1. YPdAl5 in P4/mmm, -0.5% uniaxial strain along [100]: DFT-r2SCAN theoretical energy gap 0.0 eV
2. BaSr3O8 in Fmmm, -1% uniaxial strain along [001]: RS-DDH theoretical energy gap 5.3 eV
3. NiAlMo8Ti2 in P-1: DFT-r2SCAN theoretical energy gap 0.0 eV
4. PrVO3 in Pm-3m: v2-sregTM theoretical energy gap 0.0 eV
5. MnLiCs2H6 in P-3m1: DFT-HSE06 theoretical energy gap 2.9 eV
6. NiAg7 in C2/m: HISS theoretical energy gap 0.0 eV
7. Sn4SiC3 in P-6m2: DFT-HSE06 theoretical energy gap 0.0 eV
8. C4H12Br4FeP in F-43m, at 0.5 GPa: evGW0@r²SCAN theoretical energy gap 5.6 eV
9. C7H5Br2NO2 in P-1, +1.5% uniaxial strain along [001]: HSE06+D3(BJ) theoretical energy gap 3.8 eV
10. TiTaSe4 in P2/m: HSE06+D3(BJ) theoretical energy gap 0.0 eV
11. IrTi3 in Fm-3m: DFT-HSE06 (remark: not the ground state) theoretical energy gap 0.0 eV [measured: IrTi3 (Pm-3n): band gap = 0 eV (a metal, no gap)]
12. InGaS2 in P3m1, on the lattice of InGaSe2: HSEsol theoretical energy gap 1.4 eV
13. Sr3Ag2Zn2P4 in P-3m1, -1.2% biaxial strain in the (10-10) plane: DFT-r2SCAN theoretical energy gap 0.0 eV
14. RhTaTi2 in Ama2: MGGAC theoretical energy gap 0.0 eV
15. calcium peroxide in I4/mmm, at 4 GPa: DFT-HSE06 theoretical energy gap 4.9 eV
16. K2SrBe2F8 in R-3m: DFT-HSE06 theoretical energy gap 9.5 eV
17. Ni10HgAu in C2/m: DFT-HSE06 theoretical energy gap 0.0 eV
18. In6PAs2Sb3 in Cm: DFT-HSE06 theoretical energy gap 0.0 eV
19. Zn4Cd2S5Te in P3: DFT-r2SCAN theoretical energy gap 2.1 eV
20. C3H3BrN2Se3 in P21/m: mBEEF theoretical energy gap 1.7 eV
21. SnSrCs2GeS4 in Cm: DFT-PBEsol theoretical energy gap 1.0 eV
22. NpAsS in P4/nmm, +0.5% biaxial strain in the (001) plane: DFT-r2SCAN theoretical energy gap 0.0 eV
23. In2B2Al3As7 in R3m: Hartree-Fock theoretical energy gap 5.5 eV
24. Co8AgNiPt2 in P2/m, +1% uniaxial strain along [010]: HISS theoretical energy gap 0.0 eV
25. Zn2SrSb2 in P-3m1, +1.2% uniaxial strain along [1-100]: rev-vdW-DF2 theoretical energy gap 0.0 eV [measured: unstrained Zn2SrSb2 (P-3m1): band gap = 0.27 eV (polycrystal, thermal gap from the Seebeck maximum)]
26. nickel digermanide in Cmce, +1.5% shear strain between [100] and [010]: DFT-r2SCAN theoretical energy gap 0.0 eV
27. In2AsSb2P5 in I-4m2: DFT (LDA) theoretical energy gap 0.0 eV
28. C6H3I3 in P212121, at 4.5 GPa: DSH theoretical energy gap 4.2 eV
29. tetramanganese nitride in Pm-3m, +3% biaxial strain in the (110) plane, other dimensions held: DFT (LDA) (remark: doubtful) theoretical energy gap 0.0 eV
30. TiSrSb2O8 in C2/c: TPSS theoretical energy gap 2.3 eV
31. In5Pd4Mn in P4/mmm: DFT-r2SCAN theoretical energy gap 0.0 eV
32. HfV2N2 in Immm: r²SCAN+SOC theoretical energy gap 0.0 eV